DFT results

According to HSE06+D3, C10H16N2O2 [P-1, no. 2] (at a pressure of 1 GPa) has a theoretical bandgap energy of 4.2 eV.

At the r²SCAN level, CuPdRh6 [C2/m, no. 12] (ε_biax = +1.5% in the (001) plane) shows a unit cell dimension a of 8.608 Å, a length of lattice vector b of 11.55 Å, a c-axis lattice parameter of 7.493 Å, a ρ of 11.79 g/cm³, an average nearest-neighbour interatomic distance of 2.646 Å and a shortest bond length from Pd to its first coordination sphere of 2.676 Å.

At the vdW-DF-C09 level, MgAg2SiTeSe3 [Cc] (remark: doubtful: it includes the strain energy of another functional's geometry) shows an enthalpy of formation of -0.2 eV per atom.

Experiment gives S (Fddd) at ambient pressure a volume of 25.32 Å³/atom (diffraction). According to PBEsol, S [Pm-3m, no. 221] (at a pressure of 1.5 GPa) has a V/N of 16 Å3/atom.

According to EAM (force field), Ta5Ti2 [I4/mmm, no. 139] ((100) biaxial strain, ε∥ = -3.6%, ε⊥ = 0) has a total energy per atom referenced to zero strain of 52.25 meV atom⁻¹ and a mean biaxial stress (tension positive) of -13.91 GPa.

According to TM, AlPtLaGe [Cmcm, no. 63] (remark: doubtful: it includes the strain energy of another functional's geometry) has an enthalpy of formation of -1.0 eV per atom.

At the r²SCAN level, Ga4In4As6BiSb [Pm] shows an In-site bond length averaged over the 4 nearest neighbours of 2.680 Å.

According to LDA, SnInAu2 [Pm, no. 6] (ordered Pm structure with 0% unlike-atom pairs) has a density of states N(E) averaged over approximately EF ± 0.4 eV of 0.393 states/eV per atom.